HISS+SOC run on Cd5HgS3Se3 [P3m1], neutral Cd-on-Hg antisite, 48-atom cell finished: calculated largest energy gap near the Fermi level = 1.422 eV, calculated HOMO-LUMO gap = 1.422 eV
DFT (PBEsol) run on CsRbV2N4 [F-43m] (remark: doubtful: the cell and its end members may not have kept one structure) finished: energy of mixing ΔE_mix (reference states: RbVN2 and CsVN2, both in space group I-42d) = 2.172 meV per atom
hybrid DFT (HSE06) run on LuWO4 (010) surface [P2/c, no. 13], film 11.0 angstroms in thickness (remark: doubtful) finished: electron affinity = 3.25 eV
HISS run on Na3InP2O8 [C2/m, no. 12], Se(O) center (site 3 of 3), site fraction 1/24 finished: calculated largest energy gap near the Fermi level = 5.451 eV, calculated HOMO-LUMO gap = 5.451 eV
r²SCAN+rVV10 run on In3GaAl3P7 [Cm, no. 8], V(P)^× center (site 7 of 7), relative to the pure elements, supercell of 42 atoms finished: energy of formation = 2.42 eV
PET-OMat-S (machine-learned potential) run on antifluorite Mg2Ge [Fm-3m, no. 225] finished: polycrystalline longitudinal sound velocity = 5.731 km s⁻¹, aggregate shear-wave velocity V_S = 3.482 km s⁻¹, θ_D from elastic constants = 409.0 K [observed: Debye temperature = 488 K (calorimetric, specific heat)]
DFT (PBEsol) run on Mg2PdGa8 [Cmmm, no. 65], In(Ga) center (site 1 of 3), site fraction 1/24 finished: substitution energy E_sub = 0.12 eV
MACE-MPA-0 (machine-learned potential) run on diaboleite (H4Pb2CuO4Cl2), Br(Cl) center (1-fold site), site fraction 1/4 finished: substitution energy E_sub = 0.41 eV